compound	symmetry	case	theory	remark	result	experiment
Ga₅AlN₆	R3	-	LDA	-	computed widest gap near the Fermi level 2.241 eV; computed gap between filled and empty levels 2.241 eV	-
IrPtSi₂	Pmn2₁	(100) slab, 3.5 Å thick film	WC	-	density of states within about 0.4 eV of the Fermi level 0.612 states/eV per atom	-
MnZn	Pm-3m	(110) slab, 8.3 Å thick film	PBEsol	-	mean distance to the nearest neighbour 2.562 Å; distance between the film's outermost nuclei 6.691 Å; shortest distance between two atoms 2.558 Å	-
Sr₄In₂PN	Amm2	-	PET-OMat-S (machine-learned potential)	-	bulk modulus 29 GPa	-
BaTe₃ (barium tritelluride)	P-42₁m	(100) slab, 11.9 Å thick film	PBEsol	-	ionization potential 5.0 eV	-
CdZn₂O₃	P3m1	(11-20) slab, 8.4 Å thick film	PBE	-	mean distance to the nearest neighbour 1.982 Å; distance between the film's outermost nuclei 7.312 Å; shortest distance between two atoms 1.871 Å	-
Sn₃GeC₄	-	nanosheet	PBE	-	electron affinity 3.3 eV	-
Ge₂NPO	Cc	(010) slab, 12.4 Å thick film	HSE06@PBE	-	computed band gap 2.2 eV	-
RhO2	P42/mnm	(110) surface, 12.7 Å film	PBEsol	-	density of states within about 0.2 eV of the Fermi level 0.754 states/eV per atom	-
Rb₃NbO₈	I-42m	-	HSE06@PBE	-	computed widest gap near the Fermi level 5.098 eV; computed gap between filled and empty levels 5.098 eV	-
InGaS₃	R3c	(11-20) slab, 12.7 Å thick film	HSE06@PBE	doubtful: the cells may differ in a second way, such as a distortion that only some of them made, so their differences needn't come from the stated change	computed band gap 2.4 eV	bulk InGaS3 (P61): band gap = 2.73 eV (imaging spectroscopic ellipsometry)
fcc nickel	-	(111) slab, 10.2 Å thick film	PBE	-	density of states within about 0.2 eV of the Fermi level 1.790 states/eV per atom; spin polarisation near the Fermi level -80.83 %; largest spin moment on one atom 0.673 μB	-
pyrite-type iridium disulfide	-	(001) slab, 8.5 Å thick film	PBEsol	-	density of states within about 0.2 eV of the Fermi level 0.456 states/eV per atom	-
CuAg₃I₄	P-43m	-	MACE-MPA-0 (machine-learned potential)	-	volume 34 Å³/atom	-
Mn	Fm-3m	Mo substituting for Mn, 6.25% Mo	PBE	doubtful: the cells may be in different spin or electronic states, so their differences needn't come from the stated change	lattice constant a 3.569 Å; mean distance from the doped site to its 12 nearest neighbours 2.577 Å; change in volume per atom 5.211 %	-
HfTi3N2	Amm2	Sn substituting for Ti (site 2 of 2), 8.33% Sn	r²SCAN	-	lattice constant a 3.114 Å; lattice constant b 6.929 Å; lattice constant c 7.441 Å; mean distance from the doped site to its 3 nearest neighbours 2.383 Å; change in volume per atom 2.321 %	-
WMoS₄	P-6m2	Sb_Mo, substitution level 1/4	rev-vdW-DF2	doubtful	net spin moment of the cell 0.168 μB; largest spin moment on one atom 0.038 μB	-
Mn3IrN	Pm-3m	-	PBEsol	doubtful	lattice constant a 3.713 Å	a = 3.913 Å (diffraction)
ZnSnO₃ (zinc metastannate)	C2/m	(100) slab, 18.9 Å thick film	LAK	doubtful: it includes the strain energy of another functional's geometry	surface energy 0.9 J/m2	-
InAl₂P₂As	P3m1	(11-20) slab, 4.0 Å thick film	PBE0@PBE	-	ionization potential 6.5 eV	-
Y₂AlInN₄	Pmm2	-	WC	-	formation energy -1.1 eV/atom	-
CoAuSi₂	Pmn2₁	-	PBE	-	density of states within about 0.4 eV of the Fermi level 0.372 states/eV per atom	-
SbAs₃	R-3m	-	PET-OMat-S (machine-learned potential)	-	energy of mixing from Sb and As in the R-3m structure 15.87 meV/atom	-
In₃GaSe₃S	-	Pb_In (next to 1 In and 3 Se) in a sheet, dopant: Pb, 16.7%	LDA	doubtful	work function 4.7 eV	-
LiAgTaNbO₆	C2	neutral Liᵢ, 30-atom host supercell, chemical potentials taken from the elemental phases	SevenNet-0+D3(BJ) (machine-learned potential)	-	formation energy -1.9 eV	-
AsVO₄	Cmcm	-	revTPSS	-	magnetic moment 0.3 μB/atom	-
Lu2CoGa8	P4/mmm	-	WC	-	density of states within about 0.4 eV of the Fermi level 0.356 states/eV per atom	-
tetragonal BaTiO3	P4mm	-	MACE-MPA-0 (machine-learned potential)	-	volume 13 Å³/atom	volume = 12.86 Å³/atom (diffraction)
TiWSi₄	F222	-	optB86b-vdW	-	density of states within about 0.2 eV of the Fermi level 0.322 states/eV per atom	-
Mn₂V₂O₇ (manganese pyrovanadate)	C2/m	F_O (4-fold site), substitution level 1/21	PBE0	-	computed widest gap near the Fermi level 1.268 eV; computed gap between filled and empty levels 1.268 eV; net spin moment of the cell 31 μB; largest spin moment on one atom 3.997 μB	undoped Mn2V2O7 (beta, monoclinic thortveitite-like, C2/m): band gap = 1.75 eV (powder, UV-vis diffuse reflectance)
wurtzite gallium phosphide	P6₃mc	(11-20) slab, 3.9 Å thick film	MS2	-	electron affinity 3.8 eV	GaP (zincblende, F-43m): electron affinity = 3.8 eV (298 K)
AgIn	P3m1	(11-20) slab, 6.2 Å thick film	PBEsol	-	computed band gap 0.0 eV	-